Formula & Space group & System & Functional & Remark & Atomic volume [Å^3/atom] & expt. \\
\hline
Sc2InGa2N5 & I4mm & - & DFT-PBEsol & - & 10.9 & - \\
Nb4Pt & C2/m & - & DFT (r2SCAN) & - & 17.2 & - \\
InGa3P3Sb & R3m & - & DFT (r2SCAN) & - & 23.7 & - \\
chalcostibite CuSbS2 & Pnma & -1.6% biaxial strain in the (001) plane & DFT (r2SCAN) & - & 20.6 & unstrained CuSbS2 (Pnma): volume 20.70 Å³/atom (diffraction) \\
Tl3Ga3SeS2Te3 & P1 & - & DFT (LDA) & - & 26.6 & - \\
Zr5TaIr2 & P-4m2 & - & DFT (r2SCAN) & - & 19.2 & - \\
InGa2AlO6 & R-3 & external pressure of 2.5 GPa & DFT (r2SCAN) & - & 10.4 & - \\
Li3YAs2 & P-3m1 & - & hybrid DFT (HSE06) & - & 17.3 & - \\
ReRh2 & Cmcm & - & vdW-DF3-opt1 & - & 13.9 & - \\
Co8B3C & P422 & - & HISS & doubtful: the cell isn't fully relaxed & 9.3 & - \\
Al5AsSb4 & R3m & external pressure of 1 GPa & DFT-PBEsol & - & 27.5 & - \\
NbW & Fd-3m & ε_[001] = -1%, uniaxial & PET-OMat-S (machine-learned potential) & - & 17.0 & - \\
SrRh2As2 & I4/mmm & - & vdW-DF3-opt1 & - & 19.6 & - \\
Al2PAs & P-4m2 & -3% biaxial strain in the (110) plane & PET-MAD-S 1.6+D3(BJ) (machine-learned potential) & - & 20.7 & - \\
In2Al2AsSb3 & P3m1 & - & DFT (r2SCAN) & - & 30.5 & - \\
Ca2BiTaO6 & R-3 & - & DFT (r2SCAN) & - & 14.1 & - \\